First-principles data

HSE run on NiSnF6 in R-3, at 5 GPa finished: lattice parameter along the a axis = 4.897 angstrom, unit-cell edge length c = 13.82 angstrom, crystal density = 5.056 g cm⁻³, avg. NN distance r_NN = 1.964 angstrom, shortest Sn–X distance (X in the first shell) = 1.961 angstrom, longest Sn–X distance (X = first-shell neighbor) = 1.961 angstrom; vs measured: NiSnF6 (R-3) at ambient pressure: a = 5.15 Å (powder, uncertain last digit)
mBJ run on Al3AsSb2 in Pmm2, orthorhombic finished: m_e* = 0.23 mₑ